DFT results

Al$_{2}$GaIn$_{3}$Se$_{4}$Te$_{2}$, isolated sheet by HSE06@PBE (remark: doubtful) -> E$_{vac}$ − E$_{CBM}$ 3.78 eV
Ti3N2O3 [Cmcm] by DFT-PBEsol -> unit-cell edge length a 3.808 Å, b 9.700 Å, lattice parameter c 9.784 Å
orthorhombic nickel germanide, (001) facet, 5.7 Å film by revPBE (remark: doubtful: it includes the strain energy of another functional's geometry) -> surface formation energy 1.23 J/m^2
N$_{2}$VW [Imm2, #44], (100) facet, 7.1 Å film by DFT-PBE -> electron work function 4.49 eV
PbSnSb2 [P-6m2], (11-20) surface, 10.3 Å film by DFT (LDA) (remark: doubtful) -> mean density of states in a window of roughly ±0.2 eV centred on E$_{F}$ 0.460 states/eV per atom
K2PtCl6-type Cl$_{6}$Rb$_{2}$W by DFT-PBEsol (remark: doubtful: the average over energy may be far from the value at the Fermi level itself, and can even change the other way) -> mean density of states in a window of roughly ±0.4 eV centred on E$_{F}$ 0.749 states/eV per atom
Cd$_{5}$SeTe$_{4}$ [R3m, #160], (010) facet, 4.6 Å film by DFT-PBEsol -> calculated bandgap energy 1.98 eV; vs experimental value: bulk Cd5SeTe4 (alloy, F-43m): band gap = 1.43 eV (photoluminescence)
bulk Janus 3R-MoSSe, isolated sheet, 4 layers by optB86b-vdW (remark: doubtful) -> electron work function 5.89 eV
GaInO$_{6}$Sc$_{2}$ [P$\bar{3}$m1, #164], neutral oxygen vacancy (next to 3 Ga and 1 Sc), 30-atom cell by DFT-PBE -> calculated largest energy gap near the Fermi level 1.573 eV, calculated energy separation between the highest filled and lowest empty states 1.573 eV
Al$_{4}$CoCu$_{2}$Ir [Cmm2, #35], neutral aluminum vacancy (site 3 of 3), 32-atom cell, from the pure elements by DFT-PBE (remark: doubtful: it includes the strain energy of another functional's geometry) -> defect formation enthalpy ΔH$_{f}$ 2.56 eV
GeO$_{4}$Zr [Cmmm, #65] by DFT (r2SCAN) -> calculated bandgap energy 1.95 eV
ordered InTe$_{0.5}$Se$_{0.25}$S$_{0.25}$ [Pm], two-dimensional crystal, 2-layer by HSE06@PBE (remark: doubtful) -> E$_{vac}$ − E$_{CBM}$ 4.14 eV